Calculated properties

At the r2SCAN level, YMoO$_{3}$ (No. 62) shows a bulk elastic modulus of 191 GPa.
According to r2SCAN+rVV10, NaAg$_{4}$F$_{5}$ (No. 87) has a bulk elastic modulus of 74 GPa.
At the r2SCAN level, Ba$_{2}$SrIr (No. 71) shows a bulk elastic modulus of 14 GPa.
At the r2SCAN level, Ba$_{2}$CuO$_{2}$Se (No. 123) shows a bulk elastic modulus of 69 GPa.
At the r2SCAN level, Cs$_{3}$Mg$_{2}$H$_{7}$ (No. 139) shows a bulk elastic modulus of 21 GPa.
At the r2SCAN level, ZrNiGe (Pnma) shows a bulk elastic modulus of 163 GPa.
According to r2SCAN, La$_{5}$Sn$_{3}$ (No. 193) has a bulk elastic modulus of 48 GPa.
According to r2SCAN, CeScSi-type TbTiGe (spin polarization neglected) has a bulk elastic modulus of 92 GPa.
According to r2SCAN+rVV10, SrPdSn$_{3}$ (No. 107) has a bulk elastic modulus of 67 GPa.
At the r2SCAN+rVV10 level, Sb$_{2}$TeBr (No. 166) shows a bulk elastic modulus of 23 GPa.
According to r2SCAN+rVV10, Na$_{3}$Mg$_{2}$SbS$_{6}$ (No. 12) has a bulk elastic modulus of 52 GPa.
At the r2SCAN level, TiV$_{2}$C$_{3}$ (No. 12) shows a bulk elastic modulus of 302 GPa.
According to r2SCAN+rVV10, NaSrTeF (No. 129) has a bulk elastic modulus of 40 GPa.
According to r2SCAN, perovskite strontium ferrate(IV) has a bulk elastic modulus of 158 GPa. Experiment gives it a bulk modulus of 146 GPa.
According to r2SCAN, Ag$_{4}$TeSe$_{2}$ (No. 12) has a bulk elastic modulus of 38 GPa.
At the r2SCAN level, Ag$_{4}$HfTe$_{4}$ (No. 55) shows a bulk elastic modulus of 47 GPa.
At the r2SCAN level, BaPt$_{2}$In$_{4}$ (No. 62) shows a bulk elastic modulus of 71 GPa.
According to r2SCAN, cadmium chromate (No. 63) has a bulk elastic modulus of 59 GPa.
At the r2SCAN level, Sc$_{4}$SbTe$_{3}$ (No. 194) shows a bulk elastic modulus of 68 GPa.
According to r2SCAN, Li$_{3}$TlCl$_{6}$ (No. 12) has a bulk elastic modulus of 20 GPa.
At the r2SCAN level, Sr$_{2}$HCl$_{2}$F (No. 129) shows a bulk elastic modulus of 48 GPa.
At the r2SCAN level, Y$_{2}$Pt$_{2}$In (No. 127) shows a bulk elastic modulus of 107 GPa.
At the r2SCAN level, LaRhGe$_{2}$ (No. 63) shows a bulk elastic modulus of 107 GPa.
According to r2SCAN, PbTi$_{2}$O$_{6}$ (No. 12) has a bulk elastic modulus of 160 GPa.